First-principles data

With Boltzmann equation in PET-MAD, on a structure that the potential relaxed and DFT didn't, we obtain for MgCd2O3 [Cmc21, #36] (temperature: 300) a coherence (tunnelling) conductivity normalised to total κL at 300 K (BTE, MLIP force constants) of 1.74 %, a relative weight of the four-phonon channel in the scattering of phonons that carry heat, from MLIP-based Boltzmann transport at 300 K of 9.5 %, a phonon MFP at 50% of cumulative κL at 300 K from the Boltzmann transport equation with an MLIP of 51.4 nm, a lattice contribution to the a-axis thermal conductivity at 300 K (MLFF + BTE) of 5.83 W/(m K), a lattice contribution to the thermal conductivity along b at 300 K (Boltzmann transport, ML interatomic potential) of 7.22 W/(m K) and a c-axis κ_lat at 300 K from Boltzmann transport with a machine-learned force field of 10.68 W/(m K).

Calculations on Sr5Ge2N6 [C2/c, #15] (temperature: 300) with Boltzmann equation in PET-MAD, on a structure that the potential relaxed and DFT didn't yield a coherence (tunnelling) conductivity normalised to total κL at 300 K (BTE, MLIP force constants) of 29.00 %, a relative weight of the four-phonon channel in the scattering of phonons that carry heat, from MLIP-based Boltzmann transport at 300 K of 9.0 %, a phonon MFP at 50% of cumulative κL at 300 K from the Boltzmann transport equation with an MLIP of 3.4 nm, a lattice contribution to the a-axis thermal conductivity at 300 K (MLFF + BTE) of 1.44 W/(m K), a lattice contribution to the thermal conductivity along b at 300 K (Boltzmann transport, ML interatomic potential) of 1.32 W/(m K) and a c-axis κ_lat at 300 K from Boltzmann transport with a machine-learned force field of 1.33 W/(m K).

With Boltzmann equation in PET-MAD, on a structure that the potential relaxed and DFT didn't, we obtain for MgSn2O3 [Cmcm, #63] (temperature: 300) a coherence (tunnelling) conductivity normalised to total κL at 300 K (BTE, MLIP force constants) of 2.87 %, a relative weight of the four-phonon channel in the scattering of phonons that carry heat, from MLIP-based Boltzmann transport at 300 K of 4.6 %, a phonon MFP at 50% of cumulative κL at 300 K from the Boltzmann transport equation with an MLIP of 36.7 nm, a lattice contribution to the a-axis thermal conductivity at 300 K (MLFF + BTE) of 2.51 W/(m K), a lattice contribution to the thermal conductivity along b at 300 K (Boltzmann transport, ML interatomic potential) of 6.52 W/(m K) and a c-axis κ_lat at 300 K from Boltzmann transport with a machine-learned force field of 10.92 W/(m K).

With Boltzmann equation in PET-MAD, on a structure that the potential relaxed and DFT didn't, we obtain for MgHg2ZnTe4 [I-4, #82] (temperature: 300) a coherence (tunnelling) conductivity normalised to total κL at 300 K (BTE, MLIP force constants) of 5.00 %, a relative weight of the four-phonon channel in the scattering of phonons that carry heat, from MLIP-based Boltzmann transport at 300 K of 28.0 %, a phonon MFP at 50% of cumulative κL at 300 K from the Boltzmann transport equation with an MLIP of 102.3 nm, a lattice contribution to the a-axis thermal conductivity at 300 K (MLFF + BTE) of 1.30 W/(m K), a lattice contribution to the thermal conductivity along b at 300 K (Boltzmann transport, ML interatomic potential) of 1.30 W/(m K) and a c-axis κ_lat at 300 K from Boltzmann transport with a machine-learned force field of 1.39 W/(m K).

Calculations on MgS [Fm-3m] (temperature: 300) with Boltzmann equation in PET-MAD, on a structure that the potential relaxed and DFT didn't yield a coherence (tunnelling) conductivity normalised to total κL at 300 K (BTE, MLIP force constants) of 1.00 %, a relative weight of the four-phonon channel in the scattering of phonons that carry heat, from MLIP-based Boltzmann transport at 300 K of 20.3 %, a phonon MFP at 50% of cumulative κL at 300 K from the Boltzmann transport equation with an MLIP of 20.4 nm, a lattice contribution to the a-axis thermal conductivity at 300 K (MLFF + BTE) of 17.85 W/(m K), a lattice contribution to the thermal conductivity along b at 300 K (Boltzmann transport, ML interatomic potential) of 17.85 W/(m K) and a c-axis κ_lat at 300 K from Boltzmann transport with a machine-learned force field of 17.85 W/(m K).

Calculations on Li2CdGeSe4 [Pmn21] (temperature: 300) with Boltzmann equation in PET-MAD, on a structure that the potential relaxed and DFT didn't yield a coherence (tunnelling) conductivity normalised to total κL at 300 K (BTE, MLIP force constants) of 2.00 %, a relative weight of the four-phonon channel in the scattering of phonons that carry heat, from MLIP-based Boltzmann transport at 300 K of 12.0 %, a phonon MFP at 50% of cumulative κL at 300 K from the Boltzmann transport equation with an MLIP of 87.3 nm, a lattice contribution to the a-axis thermal conductivity at 300 K (MLFF + BTE) of 4.08 W/(m K), a lattice contribution to the thermal conductivity along b at 300 K (Boltzmann transport, ML interatomic potential) of 2.37 W/(m K) and a c-axis κ_lat at 300 K from Boltzmann transport with a machine-learned force field of 3.89 W/(m K).

With Boltzmann equation in PET-MAD, on a structure that the potential relaxed and DFT didn't, we obtain for Mg5Te4S [I-4, #82] (temperature: 300) a coherence (tunnelling) conductivity normalised to total κL at 300 K (BTE, MLIP force constants) of 1.00 %, a relative weight of the four-phonon channel in the scattering of phonons that carry heat, from MLIP-based Boltzmann transport at 300 K of 15.0 %, a phonon MFP at 50% of cumulative κL at 300 K from the Boltzmann transport equation with an MLIP of 214.5 nm, a lattice contribution to the a-axis thermal conductivity at 300 K (MLFF + BTE) of 9.94 W/(m K), a lattice contribution to the thermal conductivity along b at 300 K (Boltzmann transport, ML interatomic potential) of 9.94 W/(m K) and a c-axis κ_lat at 300 K from Boltzmann transport with a machine-learned force field of 8.95 W/(m K).

Calculations on CdGa2S4 [I-4, #82] (temperature: 300) with Boltzmann equation in PET-MAD, on a structure that the potential relaxed and DFT didn't yield a coherence (tunnelling) conductivity normalised to total κL at 300 K (BTE, MLIP force constants) of 0.86 %, a relative weight of the four-phonon channel in the scattering of phonons that carry heat, from MLIP-based Boltzmann transport at 300 K of 9.5 %, a phonon MFP at 50% of cumulative κL at 300 K from the Boltzmann transport equation with an MLIP of 132.1 nm, a lattice contribution to the a-axis thermal conductivity at 300 K (MLFF + BTE) of 7.49 W/(m K), a lattice contribution to the thermal conductivity along b at 300 K (Boltzmann transport, ML interatomic potential) of 7.49 W/(m K) and a c-axis κ_lat at 300 K from Boltzmann transport with a machine-learned force field of 7.27 W/(m K).

Calculations on MgAl2O4 [Fd-3m, #227] (temperature: 300) with Boltzmann equation in PET-MAD, on a structure that the potential relaxed and DFT didn't yield a coherence (tunnelling) conductivity normalised to total κL at 300 K (BTE, MLIP force constants) of 3.41 %, a relative weight of the four-phonon channel in the scattering of phonons that carry heat, from MLIP-based Boltzmann transport at 300 K of 2.4 %, a phonon MFP at 50% of cumulative κL at 300 K from the Boltzmann transport equation with an MLIP of 69.9 nm, a lattice contribution to the a-axis thermal conductivity at 300 K (MLFF + BTE) of 33.51 W/(m K), a lattice contribution to the thermal conductivity along b at 300 K (Boltzmann transport, ML interatomic potential) of 33.51 W/(m K) and a c-axis κ_lat at 300 K from Boltzmann transport with a machine-learned force field of 33.51 W/(m K). In the lab, it shows a thermal conductivity of 15 W/(m K) (ceramic) and a thermal conductivity of 14.6 W/(m K) (spinel, 300 K).

Calculations on CaSe [F-43m] (temperature: 300) with Boltzmann equation in PET-MAD, on a structure that the potential relaxed and DFT didn't yield a coherence (tunnelling) conductivity normalised to total κL at 300 K (BTE, MLIP force constants) of 1.04 %, a relative weight of the four-phonon channel in the scattering of phonons that carry heat, from MLIP-based Boltzmann transport at 300 K of 14.3 %, a phonon MFP at 50% of cumulative κL at 300 K from the Boltzmann transport equation with an MLIP of 34.7 nm, a lattice contribution to the a-axis thermal conductivity at 300 K (MLFF + BTE) of 8.80 W/(m K), a lattice contribution to the thermal conductivity along b at 300 K (Boltzmann transport, ML interatomic potential) of 8.80 W/(m K) and a c-axis κ_lat at 300 K from Boltzmann transport with a machine-learned force field of 8.80 W/(m K).

With Boltzmann equation in PET-MAD, on a structure that the potential relaxed and DFT didn't, we obtain for Zn2VN3 [Cmc21, #36] (temperature: 300, grain: 20) a coherence (tunnelling) conductivity normalised to total κL at 300 K (BTE, MLIP force constants) of 0.46 %, a relative weight of the four-phonon channel in the scattering of phonons that carry heat, from MLIP-based Boltzmann transport at 300 K of 5.9 %, a phonon MFP at 50% of cumulative κL at 300 K from the Boltzmann transport equation with an MLIP of 234.0 nm, a lattice contribution to the a-axis thermal conductivity at 300 K (MLFF + BTE) of 31.35 W/(m K), a lattice contribution to the thermal conductivity along b at 300 K (Boltzmann transport, ML interatomic potential) of 31.50 W/(m K) and a c-axis κ_lat at 300 K from Boltzmann transport with a machine-learned force field of 32.22 W/(m K).

With Boltzmann equation in PET-MAD, on a structure that the potential relaxed and DFT didn't, we obtain for Y2O2(O2) [C2/m, #12] (temperature: 300, grain: 20) a coherence (tunnelling) conductivity normalised to total κL at 300 K (BTE, MLIP force constants) of 1.06 %, a relative weight of the four-phonon channel in the scattering of phonons that carry heat, from MLIP-based Boltzmann transport at 300 K of 3.2 %, a phonon MFP at 50% of cumulative κL at 300 K from the Boltzmann transport equation with an MLIP of 37.0 nm, a lattice contribution to the a-axis thermal conductivity at 300 K (MLFF + BTE) of 18.65 W/(m K), a lattice contribution to the thermal conductivity along b at 300 K (Boltzmann transport, ML interatomic potential) of 18.21 W/(m K) and a c-axis κ_lat at 300 K from Boltzmann transport with a machine-learned force field of 14.58 W/(m K).

With Boltzmann equation in PET-MAD, on a structure that the potential relaxed and DFT didn't, we obtain for AlSiTe [R-3m] (temperature: 300) a coherence (tunnelling) conductivity normalised to total κL at 300 K (BTE, MLIP force constants) of 0.16 %, a relative weight of the four-phonon channel in the scattering of phonons that carry heat, from MLIP-based Boltzmann transport at 300 K of 7.6 %, a phonon MFP at 50% of cumulative κL at 300 K from the Boltzmann transport equation with an MLIP of 198.1 nm, a lattice contribution to the a-axis thermal conductivity at 300 K (MLFF + BTE) of 36.83 W/(m K), a lattice contribution to the thermal conductivity along b at 300 K (Boltzmann transport, ML interatomic potential) of 36.83 W/(m K) and a c-axis κ_lat at 300 K from Boltzmann transport with a machine-learned force field of 2.82 W/(m K).

Calculations on Ba2InNbO6 [Fm-3m, #225] (temperature: 300) with Boltzmann equation in PET-MAD, on a structure that the potential relaxed and DFT didn't yield a coherence (tunnelling) conductivity normalised to total κL at 300 K (BTE, MLIP force constants) of 5.99 %, a relative weight of the four-phonon channel in the scattering of phonons that carry heat, from MLIP-based Boltzmann transport at 300 K of 12.0 %, a phonon MFP at 50% of cumulative κL at 300 K from the Boltzmann transport equation with an MLIP of 10.1 nm, a lattice contribution to the a-axis thermal conductivity at 300 K (MLFF + BTE) of 6.32 W/(m K), a lattice contribution to the thermal conductivity along b at 300 K (Boltzmann transport, ML interatomic potential) of 6.32 W/(m K) and a c-axis κ_lat at 300 K from Boltzmann transport with a machine-learned force field of 6.32 W/(m K).

With Boltzmann equation in PET-MAD, on a structure that the potential relaxed and DFT didn't, we obtain for Lu2Sn2O7 [Fd-3m] (temperature: 300) a coherence (tunnelling) conductivity normalised to total κL at 300 K (BTE, MLIP force constants) of 16.72 %, a relative weight of the four-phonon channel in the scattering of phonons that carry heat, from MLIP-based Boltzmann transport at 300 K of 14.8 %, a phonon MFP at 50% of cumulative κL at 300 K from the Boltzmann transport equation with an MLIP of 20.9 nm, a lattice contribution to the a-axis thermal conductivity at 300 K (MLFF + BTE) of 3.25 W/(m K), a lattice contribution to the thermal conductivity along b at 300 K (Boltzmann transport, ML interatomic potential) of 3.25 W/(m K) and a c-axis κ_lat at 300 K from Boltzmann transport with a machine-learned force field of 3.25 W/(m K).

Calculations on ZnO [P63mc, #186] (temperature: 300, grain: 20) with Boltzmann equation in PET-MAD, on a structure that the potential relaxed and DFT didn't yield a coherence (tunnelling) conductivity normalised to total κL at 300 K (BTE, MLIP force constants) of 0.00 %, a relative weight of the four-phonon channel in the scattering of phonons that carry heat, from MLIP-based Boltzmann transport at 300 K of 15.0 %, a phonon MFP at 50% of cumulative κL at 300 K from the Boltzmann transport equation with an MLIP of 127.1 nm, a lattice contribution to the a-axis thermal conductivity at 300 K (MLFF + BTE) of 49.41 W/(m K), a lattice contribution to the thermal conductivity along b at 300 K (Boltzmann transport, ML interatomic potential) of 49.41 W/(m K) and a c-axis κ_lat at 300 K from Boltzmann transport with a machine-learned force field of 62.43 W/(m K). Experiment gives ZnO (wurtzite, P63mc) a thermal conductivity of 60 W/(m K) (in the basal plane) and a thermal conductivity of 69 W/(m K) (along c).

Calculations on CuCo4GaSe8 [F-43m, #216] (temperature: 300) with Boltzmann equation in PET-MAD, on a structure that the potential relaxed and DFT didn't yield a coherence (tunnelling) conductivity normalised to total κL at 300 K (BTE, MLIP force constants) of 2.10 %, a relative weight of the four-phonon channel in the scattering of phonons that carry heat, from MLIP-based Boltzmann transport at 300 K of 4.4 %, a phonon MFP at 50% of cumulative κL at 300 K from the Boltzmann transport equation with an MLIP of 82.0 nm, a lattice contribution to the a-axis thermal conductivity at 300 K (MLFF + BTE) of 11.60 W/(m K), a lattice contribution to the thermal conductivity along b at 300 K (Boltzmann transport, ML interatomic potential) of 11.60 W/(m K) and a c-axis κ_lat at 300 K from Boltzmann transport with a machine-learned force field of 11.60 W/(m K).

Calculations on Sc3Al5O12 [Ia-3d, #230] (temperature: 300) with Boltzmann equation in PET-MAD, on a structure that the potential relaxed and DFT didn't yield a coherence (tunnelling) conductivity normalised to total κL at 300 K (BTE, MLIP force constants) of 26.16 %, a relative weight of the four-phonon channel in the scattering of phonons that carry heat, from MLIP-based Boltzmann transport at 300 K of 3.8 %, a phonon MFP at 50% of cumulative κL at 300 K from the Boltzmann transport equation with an MLIP of 49.1 nm, a lattice contribution to the a-axis thermal conductivity at 300 K (MLFF + BTE) of 6.15 W/(m K), a lattice contribution to the thermal conductivity along b at 300 K (Boltzmann transport, ML interatomic potential) of 6.15 W/(m K) and a c-axis κ_lat at 300 K from Boltzmann transport with a machine-learned force field of 6.15 W/(m K).

Calculations on GeTe [R3m, #160] (temperature: 300) with Boltzmann equation in PET-MAD, on a structure that the potential relaxed and DFT didn't yield a coherence (tunnelling) conductivity normalised to total κL at 300 K (BTE, MLIP force constants) of 1.18 %, a relative weight of the four-phonon channel in the scattering of phonons that carry heat, from MLIP-based Boltzmann transport at 300 K of 17.6 %, a phonon MFP at 50% of cumulative κL at 300 K from the Boltzmann transport equation with an MLIP of 15.4 nm, a lattice contribution to the a-axis thermal conductivity at 300 K (MLFF + BTE) of 5.22 W/(m K), a lattice contribution to the thermal conductivity along b at 300 K (Boltzmann transport, ML interatomic potential) of 5.22 W/(m K) and a c-axis κ_lat at 300 K from Boltzmann transport with a machine-learned force field of 2.80 W/(m K). In experiments on GeTe (rhombohedral, R3m), the thermal conductivity is 3.37 W/(m K) (polycrystal, 7.8e+20 carriers per cm³, 298 K, lattice part) and the thermal conductivity is 8 W/(m K) (300 K, total, p-type with high carrier concentration).

With Boltzmann equation in PET-MAD, on a structure that the potential relaxed and DFT didn't, we obtain for Ca2ZrO4 [Pbam] (temperature: 300) a coherence (tunnelling) conductivity normalised to total κL at 300 K (BTE, MLIP force constants) of 6.42 %, a relative weight of the four-phonon channel in the scattering of phonons that carry heat, from MLIP-based Boltzmann transport at 300 K of 6.0 %, a phonon MFP at 50% of cumulative κL at 300 K from the Boltzmann transport equation with an MLIP of 17.1 nm, a lattice contribution to the a-axis thermal conductivity at 300 K (MLFF + BTE) of 6.27 W/(m K), a lattice contribution to the thermal conductivity along b at 300 K (Boltzmann transport, ML interatomic potential) of 5.39 W/(m K) and a c-axis κ_lat at 300 K from Boltzmann transport with a machine-learned force field of 12.17 W/(m K).

With Boltzmann equation in PET-MAD, on a structure that the potential relaxed and DFT didn't, we obtain for CdF2 [Fm-3m, #225] (temperature: 300) a coherence (tunnelling) conductivity normalised to total κL at 300 K (BTE, MLIP force constants) of 8.83 %, a relative weight of the four-phonon channel in the scattering of phonons that carry heat, from MLIP-based Boltzmann transport at 300 K of 8.8 %, a phonon MFP at 50% of cumulative κL at 300 K from the Boltzmann transport equation with an MLIP of 3.8 nm, a lattice contribution to the a-axis thermal conductivity at 300 K (MLFF + BTE) of 4.68 W/(m K), a lattice contribution to the thermal conductivity along b at 300 K (Boltzmann transport, ML interatomic potential) of 4.68 W/(m K) and a c-axis κ_lat at 300 K from Boltzmann transport with a machine-learned force field of 4.68 W/(m K). When it is measured, the thermal conductivity is 4.4 W/(m K) (300 K, steady-state longitudinal heat flow).

Calculations on ZnGa2Te4 [I-4, #82] (temperature: 300) with Boltzmann equation in PET-MAD, on a structure that the potential relaxed and DFT didn't yield a coherence (tunnelling) conductivity normalised to total κL at 300 K (BTE, MLIP force constants) of 1.00 %, a relative weight of the four-phonon channel in the scattering of phonons that carry heat, from MLIP-based Boltzmann transport at 300 K of 7.0 %, a phonon MFP at 50% of cumulative κL at 300 K from the Boltzmann transport equation with an MLIP of 101.5 nm, a lattice contribution to the a-axis thermal conductivity at 300 K (MLFF + BTE) of 5.79 W/(m K), a lattice contribution to the thermal conductivity along b at 300 K (Boltzmann transport, ML interatomic potential) of 5.79 W/(m K) and a c-axis κ_lat at 300 K from Boltzmann transport with a machine-learned force field of 6.80 W/(m K).

With Boltzmann equation in PET-MAD, on a structure that the potential relaxed and DFT didn't, we obtain for Cu2InGaS4 [I-4, #82] (temperature: 300) a coherence (tunnelling) conductivity normalised to total κL at 300 K (BTE, MLIP force constants) of 2.63 %, a relative weight of the four-phonon channel in the scattering of phonons that carry heat, from MLIP-based Boltzmann transport at 300 K of 21.9 %, a phonon MFP at 50% of cumulative κL at 300 K from the Boltzmann transport equation with an MLIP of 113.4 nm, a lattice contribution to the a-axis thermal conductivity at 300 K (MLFF + BTE) of 5.40 W/(m K), a lattice contribution to the thermal conductivity along b at 300 K (Boltzmann transport, ML interatomic potential) of 5.40 W/(m K) and a c-axis κ_lat at 300 K from Boltzmann transport with a machine-learned force field of 5.52 W/(m K).

Calculations on Ca5P3O12F [P63/m] (temperature: 300) with Boltzmann equation in PET-MAD, on a structure that the potential relaxed and DFT didn't yield a coherence (tunnelling) conductivity normalised to total κL at 300 K (BTE, MLIP force constants) of 51.00 %, a relative weight of the four-phonon channel in the scattering of phonons that carry heat, from MLIP-based Boltzmann transport at 300 K of 17.3 %, a phonon MFP at 50% of cumulative κL at 300 K from the Boltzmann transport equation with an MLIP of 2.9 nm, a lattice contribution to the a-axis thermal conductivity at 300 K (MLFF + BTE) of 1.31 W/(m K), a lattice contribution to the thermal conductivity along b at 300 K (Boltzmann transport, ML interatomic potential) of 1.31 W/(m K) and a c-axis κ_lat at 300 K from Boltzmann transport with a machine-learned force field of 1.50 W/(m K). When it is measured, the thermal conductivity is 2.4 W/(m K) (hexagonal, single crystal) and the thermal conductivity is 2.1 W/(m K) (along c).

Calculations on Cd4BeS5 [I-4, #82] (temperature: 300) with Boltzmann equation in PET-MAD, on a structure that the potential relaxed and DFT didn't yield a coherence (tunnelling) conductivity normalised to total κL at 300 K (BTE, MLIP force constants) of 1.92 %, a relative weight of the four-phonon channel in the scattering of phonons that carry heat, from MLIP-based Boltzmann transport at 300 K of 14.3 %, a phonon MFP at 50% of cumulative κL at 300 K from the Boltzmann transport equation with an MLIP of 184.0 nm, a lattice contribution to the a-axis thermal conductivity at 300 K (MLFF + BTE) of 5.84 W/(m K), a lattice contribution to the thermal conductivity along b at 300 K (Boltzmann transport, ML interatomic potential) of 5.84 W/(m K) and a c-axis κ_lat at 300 K from Boltzmann transport with a machine-learned force field of 5.55 W/(m K).

Calculations on HgZn2SeS2 [Cmc21, #36] (temperature: 300) with Boltzmann equation in PET-MAD, on a structure that the potential relaxed and DFT didn't yield a coherence (tunnelling) conductivity normalised to total κL at 300 K (BTE, MLIP force constants) of 6.76 %, a relative weight of the four-phonon channel in the scattering of phonons that carry heat, from MLIP-based Boltzmann transport at 300 K of 19.1 %, a phonon MFP at 50% of cumulative κL at 300 K from the Boltzmann transport equation with an MLIP of 18.9 nm, a lattice contribution to the a-axis thermal conductivity at 300 K (MLFF + BTE) of 1.01 W/(m K), a lattice contribution to the thermal conductivity along b at 300 K (Boltzmann transport, ML interatomic potential) of 1.76 W/(m K) and a c-axis κ_lat at 300 K from Boltzmann transport with a machine-learned force field of 1.83 W/(m K).

Calculations on CuGa3As2Te2 [P-4m2, #115] (temperature: 300) with Boltzmann equation in PET-MAD, on a structure that the potential relaxed and DFT didn't yield a coherence (tunnelling) conductivity normalised to total κL at 300 K (BTE, MLIP force constants) of 0.54 %, a relative weight of the four-phonon channel in the scattering of phonons that carry heat, from MLIP-based Boltzmann transport at 300 K of 11.7 %, a phonon MFP at 50% of cumulative κL at 300 K from the Boltzmann transport equation with an MLIP of 120.8 nm, a lattice contribution to the a-axis thermal conductivity at 300 K (MLFF + BTE) of 14.57 W/(m K), a lattice contribution to the thermal conductivity along b at 300 K (Boltzmann transport, ML interatomic potential) of 14.57 W/(m K) and a c-axis κ_lat at 300 K from Boltzmann transport with a machine-learned force field of 9.59 W/(m K).

Calculations on ZnGaAsS [R3m, #160] (temperature: 300, grain: 20) with Boltzmann equation in PET-MAD, on a structure that the potential relaxed and DFT didn't yield a coherence (tunnelling) conductivity normalised to total κL at 300 K (BTE, MLIP force constants) of 0.68 %, a relative weight of the four-phonon channel in the scattering of phonons that carry heat, from MLIP-based Boltzmann transport at 300 K of 10.0 %, a phonon MFP at 50% of cumulative κL at 300 K from the Boltzmann transport equation with an MLIP of 184.1 nm, a lattice contribution to the a-axis thermal conductivity at 300 K (MLFF + BTE) of 19.46 W/(m K), a lattice contribution to the thermal conductivity along b at 300 K (Boltzmann transport, ML interatomic potential) of 19.46 W/(m K) and a c-axis κ_lat at 300 K from Boltzmann transport with a machine-learned force field of 19.42 W/(m K).

With Boltzmann equation in PET-MAD, on a structure that the potential relaxed and DFT didn't, we obtain for MgTe [F-43m, #216] (temperature: 300) a coherence (tunnelling) conductivity normalised to total κL at 300 K (BTE, MLIP force constants) of 1.00 %, a relative weight of the four-phonon channel in the scattering of phonons that carry heat, from MLIP-based Boltzmann transport at 300 K of 19.0 %, a phonon MFP at 50% of cumulative κL at 300 K from the Boltzmann transport equation with an MLIP of 202.2 nm, a lattice contribution to the a-axis thermal conductivity at 300 K (MLFF + BTE) of 17.12 W/(m K), a lattice contribution to the thermal conductivity along b at 300 K (Boltzmann transport, ML interatomic potential) of 17.12 W/(m K) and a c-axis κ_lat at 300 K from Boltzmann transport with a machine-learned force field of 17.12 W/(m K).

With Boltzmann equation in PET-MAD, on a structure that the potential relaxed and DFT didn't, we obtain for La2Sn2O7 pyrochlore (temperature: 300, grain: 20) a coherence (tunnelling) conductivity normalised to total κL at 300 K (BTE, MLIP force constants) of 7.88 %, a relative weight of the four-phonon channel in the scattering of phonons that carry heat, from MLIP-based Boltzmann transport at 300 K of 8.9 %, a phonon MFP at 50% of cumulative κL at 300 K from the Boltzmann transport equation with an MLIP of 68.2 nm, a lattice contribution to the a-axis thermal conductivity at 300 K (MLFF + BTE) of 6.02 W/(m K), a lattice contribution to the thermal conductivity along b at 300 K (Boltzmann transport, ML interatomic potential) of 6.02 W/(m K) and a c-axis κ_lat at 300 K from Boltzmann transport with a machine-learned force field of 6.02 W/(m K).

Calculations on MgSiN2 [Pna21, #33] (temperature: 300) with Boltzmann equation in PET-MAD, on a structure that the potential relaxed and DFT didn't yield a coherence (tunnelling) conductivity normalised to total κL at 300 K (BTE, MLIP force constants) of 0.66 %, a relative weight of the four-phonon channel in the scattering of phonons that carry heat, from MLIP-based Boltzmann transport at 300 K of 2.3 %, a phonon MFP at 50% of cumulative κL at 300 K from the Boltzmann transport equation with an MLIP of 186.3 nm, a lattice contribution to the a-axis thermal conductivity at 300 K (MLFF + BTE) of 47.51 W/(m K), a lattice contribution to the thermal conductivity along b at 300 K (Boltzmann transport, ML interatomic potential) of 51.13 W/(m K) and a c-axis κ_lat at 300 K from Boltzmann transport with a machine-learned force field of 51.86 W/(m K).

Calculations on CaGaN [P4/nmm, #129] (temperature: 300) with Boltzmann equation in PET-MAD, on a structure that the potential relaxed and DFT didn't yield a coherence (tunnelling) conductivity normalised to total κL at 300 K (BTE, MLIP force constants) of 2.95 %, a relative weight of the four-phonon channel in the scattering of phonons that carry heat, from MLIP-based Boltzmann transport at 300 K of 15.5 %, a phonon MFP at 50% of cumulative κL at 300 K from the Boltzmann transport equation with an MLIP of 7.0 nm, a lattice contribution to the a-axis thermal conductivity at 300 K (MLFF + BTE) of 4.28 W/(m K), a lattice contribution to the thermal conductivity along b at 300 K (Boltzmann transport, ML interatomic potential) of 4.28 W/(m K) and a c-axis κ_lat at 300 K from Boltzmann transport with a machine-learned force field of 2.59 W/(m K).